Simulation summary

## Al4NPAs2 (P-42m), at 2 GPa
r2SCAN results
calculated minimum direct band gap: 0.294 eV

## cubic BaO3Sn (Pm-3m), at the lattice parameters of BaPbO3
PBE results
calculated E_gap: 0.00 eV
expt.: unstrained BaO3Sn (cubic perovskite, Pm-3m): band gap 2.99 eV (single crystal, 297 K, indirect, optical transmission)

## L10 FePt, under 1.5 GPa
SCAN results
magnetic moment: 1.77 μ_B/atom
expt.: FePt (P4/mmm) at ambient pressure: net moment 1.7 μB/atom

## monoclinic NbO4Zr (P2_1/m), under 6 GPa
PBEsol results
remark: doubtful
density of states N(E) averaged over approximately EF ± 0.4 eV: 0.550 states/eV per atom